First-principles data

compound  symmetry  case  method  average volume per atom [A^3/atom]  observed
tetragonal Ge2SSe  I41/amd  -  B3PW91  21.1  -
monoclinic Ta4Ge3P  C2  -  MACE-MPA-0 (machine-learned potential)  17.0  -
ZrTiSnS6  P3m1  -  r2SCAN+D3(BJ)  21.6  -
cubic CuZnIn  F-43m  -  DFT-HSE06  18.5  -
ZnMoO4  I41/a  at 12 GPa  B1WC  9.8  ZnMoO4 (P-1) at ambient pressure: volume = 14.27 Å³/atom (diffraction)
Ba3Pd3Zn3Ga2Si  Cm  -  optPBE-vdW  24.9  -
orthorhombic TaZrC2  Pmmn  -  DFT (LDA)  11.5  -
Hf2Cr3Mn  R-3m  +3.6% uniaxial strain along [11-20]  r2SCAN+rVV10  14.5  -
monoclinic Ba3MoO6  C2/m  -  SevenNet-l3i5 (machine-learned potential)  17.7  -
tetragonal Ba4SbTe2Cl  I4/mmm  -  mBEEF  43.2  -
cubic TaRhRuCu  F-43m  -  r2SCAN+rVV10  14.1  -
monoclinic Nb10SnPb  C2/m  -1.5% axial strain in the [100] direction  PET-OMAD-S (machine-learned potential)  18.1  -